At the GGA-PBEsol level, Nb5Ru (P4/mmm) shows a ρ(300 K) of 11.4 micro-ohm cm.
According to GGA-PBEsol, BaPtCuZn (R3m) has a ρ(300 K) of 23.6 micro-ohm cm.
According to GGA-PBEsol, YNi3Zn2 (Cmmm) has a ρ(300 K) of 17.4 micro-ohm cm.
According to r²SCAN, CaRu2SiGe (I4mm) (cell parameters taken from CaCo2SiGe) has a ρ(300 K) of 22.7 micro-ohm cm.
At the r²SCAN level, TiNbGe (P-62m) (remark: doubtful) shows a ρ(300 K) of 125.0 micro-ohm cm.
According to GGA-PBEsol, Ti2TaNbC4 (Pmmm) has a ρ(300 K) of 15.8 micro-ohm cm.
According to GGA-PBEsol, MoZnAl2 (I4/mmm) (remark: doubtful) has a ρ(300 K) of 15.5 micro-ohm cm.
According to GGA-PBEsol, TaWAl (Fmm2) has a ρ(300 K) of 30.9 micro-ohm cm.
According to GGA-PBEsol, Sc2P (P4/nmm) (on the lattice of Sc2As) has a ρ(300 K) of 45.1 micro-ohm cm.
According to GGA-PBEsol, TiIrNiZn (I-4m2) has a ρ(300 K) of 12.0 micro-ohm cm.
At the r²SCAN level, ZrVC (C2/m) shows a ρ(300 K) of 35.8 micro-ohm cm.
According to GGA-PBEsol, B2 RuAl ((110) plane strained biaxially by +1%, remaining dimensions unchanged) has a ρ(300 K) of 7.1 micro-ohm cm. Experiment gives unstrained RuAl (Pm-3m) a resistivity of 14.3 μΩ cm (polycrystal, 300 K, van der Pauw).